| Formula | Symmetry | System | Theory | Remark | Result | experiment |
|---|---|---|---|---|---|---|
| Co2Ga | I4/mmm | double counting: fixed, bands: pbesol, kelvin: 600 | PBEsol+DMFT at 600 K with a fixed double counting | - | magnetic-ion contribution to the states at the poorer edge of the DMFT gap (0 if there is no gap or a wide band sets it) 0.00 % | - |
| SrSnNbN3 | P21/m | - | r2SCAN | - | formation energy per atom -0.74 eV/atom | - |
| NaBiO2 (sodium bismuth oxide) | Cc | - | HSE06 | - | theoretical band-gap energy 2.19 eV | - |
| MnVSe3F | Cm | - | r2SCAN+rVV10 | - | formation energy per atom -1.31 eV/atom | - |
| LiLa2In | Fm-3m | - | r2SCAN | - | formation energy per atom -0.36 eV/atom | - |
| CsCeMnCl7 (cesium cerium manganese chloride) | P4_2/mmc | - | r2SCAN+U | - | shear modulus G 9 GPa; Young's modulus E 22 GPa | - |
| Ti3Ru2O10 (titanium ruthenium oxide) | P4_2/mnm | - | r2SCAN+U | - | atomic volume 10.5 Å³/atom | - |
| Na15CaIn4O9F11 | Pm | - | HSE06 | - | theoretical band gap including spin-orbit coupling 1.74 eV | - |
| Cu3GaO6 | R3 | - | r2SCAN | - | formation energy per atom -0.92 eV/atom | - |
| ZrVP | P-62m | - | r2SCAN | - | bulk modulus B 169 GPa | - |
| Th2HfTaSb2 (thorium hafnium tantalum antimonide) | Immm | - | r2SCAN | - | crystallographic density Dx 11.39 g/cm3; cohesive energy per atom 5.80 eV/atom; DOS at EF 0.555 per eV per atom | - |
| Na-Mg-Cd compound NaMgCd6 | P-6m2 | - | r2SCAN | - | shear modulus G 17 GPa; Young's modulus E 44 GPa | - |
| Cr3AlC | Pm-3m | - | r2SCAN | - | net magnetic moment μ 1.40 μ_B/atom | - |
| Sr2VO4F | C2/c | - | r2SCAN | - | atomic volume 16.4 Å³/atom | - |
| CuPt-ordered In2SbAs | R3m | (11-20) surface | r2SCAN+rVV10 | - | surface energy per unit area 0.56 J/m^2 | - |
| ScTi4Al15 | I4/m | - | r2SCAN | - | shear modulus G 91.5 GPa; Young's modulus E 215 GPa | - |
| Cs-Ag-Au compound Cs4AgAu3 | Im-3m | - | derived from r2SCAN and from the RPA on the volume (on r2SCAN's orbitals) | - | RPA contraction 2.4 % | - |
| ordered Ba1.5Sr0.5AlOsO6(111) slab | Pn-3m | - | r2SCAN | may be polar | surface energy per unit area 1.48 J/m^2 | - |
| PdTiS2 (palladium titanium sulfide) | P-3m1 | - | r2SCAN+rVV10 | - | net magnetic moment μ 0.00 μ_B/atom | - |
| NiGaSbS4 | P-42m | - | r2SCAN+rVV10 | - | largest atomic magnetic moment 0.76 μB; saturation magnetization 0.00 T; absolute value of the spin polarization at EF 0.00 %; energy by which FM order is favored over the best competing order -28 meV per magnetic atom | - |
| IF3 (iodine trifluoride) | Pnma | - | HSE06 | - | theoretical band-gap energy 3.63 eV | - |
| GaAlN2 | Pmc21 | (010) surface | r2SCAN | - | E_vac − E_VBM 5.99 eV | - |
| VO2 (vanadium dioxide) | C2/c | - | r2SCAN+U | - | atomic volume 10.1 Å³/atom | VO2 (P21/c): volume 9.84 Å³/atom (diffraction) |
| Hg3Cd4Te6I2(010) slab | Cm | - | r2SCAN+rVV10 | - | E_vac − E_VBM 5.49 eV | - |